First-principles data

crystal & symmetry & case & functional & remark & result & observed \\
\hline
HgLiRbTe$_{2}$ & Cmme, No. 67 & - & rev-vdW-DF2 & - & electron effective mass 0.26 m_e & - \\
Heusler MnCo2Si & Fm-3m & - & SCAN & - & density of electronic states g(E) within roughly 0.2 eV on either side of the Fermi level 0.282 states/eV per atom; ⟨v$_{F}$⟩ 5.570 10⁵ m/s; degree of spin polarisation around E$_{F}$ 99.26 %; max. atomic spin moment m$_{s}$ 3.132 μB & ordered moment = 3.6 μB (L21, for Mn) \\
chalcostibite CuSbS$_{2}$ & - & -0.8% [010] uniaxial strain & DFT-PBEsol & without LO-TO splitting & highest optical phonon frequency at Γ 345 cm⁻¹ & CuSbS2 (chalcostibite, Pnma): highest zone-centre phonon = 335 cm⁻¹ (film, Raman) \\
WTiN & P31m, No. 157 & - & r2SCAN+rVV10 & - & density of electronic states g(E) within roughly 0.2 eV on either side of the Fermi level 0.380 states/eV per atom & - \\
Cu$_{2}$YGeSi & I4mm, No. 107 & - & AM05 & - & min. optical phonon freq. at Γ (imag. as negative) 91.37 cm⁻¹ & - \\
Zn$_{2}$Ni$_{3}$Cr & P4/mmm, No. 123 & - & rev-vdW-DF2 & - & formation energy from the elements -0.1 eV atom⁻¹ & - \\
Co$_{3}$MnB$_{2}$ & Fmm2, No. 42 & - & DFT-r2SCAN & - & net magnetic moment μ 1.1 μ_B/atom & - \\
Sr2Zn4AlInSi2 & C2 & - & DFT-PBEsol & - & longitudinal wave speed c$_{L}$ in a polycrystal 4.935 km/s; shear sound speed (polycrystalline) 3.020 km/s; Debye temperature (elastic) 366.7 K & - \\
OsRuFe2P8 & C2/m & +2% uniaxial strain along [001], other dimensions held & DFT-r2SCAN & without LO-TO splitting & highest optical phonon frequency at Γ 492 cm⁻¹ & - \\
ZrAgSn & P63mc & - & AM05 & - & calculated bandgap energy 0.0 eV & - \\
Cd$_{2}$KRbCl$_{4}$Br$_{2}$ & I4/mmm, No. 139 & - & DFT-PBEsol & - & shear sound speed (polycrystalline) 1.914 km/s; Debye temperature (elastic) 207.6 K & - \\
ordered AlAs$_{0.8}$Sb$_{0.2}$ & Imm2, No. 44 & - & DFT-PBEsol & doubtful: two programs disagree under PBEsol & mean atomic volume 24 Å³ per atom & - \\